| Formula | Space group | System | Method | Result | experiment |
|---|---|---|---|---|---|
| tetragonal Hf2ZrSnO8 (hafnium zirconium tin oxide) | P-4m2, No. 115 | - | SevenNet-l3i5 (machine-learned potential) | lowest q = 0 optical phonon frequency ν_opt (minus sign if imaginary) -46.55 cm⁻¹ | - |
| CoNiSi4 | P4/mmm | +0.5% biaxial strain in the (001) plane | LDA | volume 12.5 Å3/atom | - |
| monoclinic Be5ZnO6 (beryllium zinc oxide) | Cm, No. 8 | - | HSE06@PBE | calculated Eg 6.00 eV | - |
| 1T-platinum(IV) sulfide | - | with the lattice vectors of PtSe2 | PBE+D3(BJ) | mean nearest-neighbour distance 2.450 Å; mean distance d_avg of the 3 nearest atoms from the S site 2.450 Å | - |
| monoclinic Ge2Sb2SeTe4 | Cm, No. 8 | - | PBEsol | volume 28.9 Å3/atom | - |
| AgI | Fm-3m | - | GFN1-xTB (tight binding) | volume 28.9 Å3/atom | AgI (P6mm): volume 34.45 Å³/atom (diffraction) |
| orthorhombic Nb-Ta-Ru-Co compound NbTaRuCo5 | Pmm2, No. 25 | at a pressure of 7.5 GPa | PET-MAD-S 1.6 (machine-learned potential) | volume 11.9 Å3/atom | - |
| monoclinic ordered PbSe0.5Te0.5 | C2/m, No. 12 | - | r²SCAN+rVV10 | calculated Eg 0.95 eV | PbSe0.5Te0.5 (alloy, Fm-3m): band gap 0.3 eV (300 K, optical gap) |